{"formula": "Hf5C2N3", "sg": "C2/m", "xc": "DFT-LDA", "average volume per atom [A^3/atom]": 11.5}
{"formula": "As1 Mn1 Ru1", "sg": "P-62m", "case": "under an applied pressure of 1.5 GPa", "xc": "DFT (PBE)", "magnetization M [μ_B/atom]": 1.32, "experiment": "As1 Mn1 Ru1 (P-62m) at ambient pressure: net moment = 1.32 μB/atom (from the saturation magnetisation)"}